DFT results

cubic In7Te (space group Fm-3m), -0.8% [111] uniaxial strain
functional: DFT-PBEsol
remark: doubtful: the k-mesh, or the interpolation on it, may be too coarse
volume: 26.5 Å^3/atom

orthorhombic Cr2Ir3Pt3 (space group Fmmm)
functional: PET-OMat-S (machine-learned potential)
remark: without LO-TO splitting
highest Γ-point phonon frequency: 216 cm-1

rhombohedral BaLa2PbO6 (space group R-3)
functional: mBJ
effective mass of electrons: 0.89 m_0

tetragonal SrCuSF (space group P4/nmm)
functional: DFT-PBEsol
volume: 16.3 Å^3/atom
measured: volume 16.94 Å³/atom (diffraction)

α-As2Te3 (space group C2/m)
functional: r²SCAN+D3(BJ)
volume: 29.0 Å^3/atom
measured: volume 28.45 Å³/atom (diffraction)

tetragonal Rb2VBr5 (space group I4mm), -1.6% [001] uniaxial strain
functional: PBEsol+SOC
net spin moment: 0.25 Bohr magnetons per atom

rhombohedral Hf2V3Rh (space group R-3m), +1% biaxial strain parallel to (0001), zero out-of-plane strain
functional: vdW-DF2
electronic density of states near the Fermi level (within about 0.2 eV): 0.761 states/eV per atom

rhombohedral Si3Ge6C (space group R3m)
functional: PET-OMAD-S (machine-learned potential)
B0: 81 GPa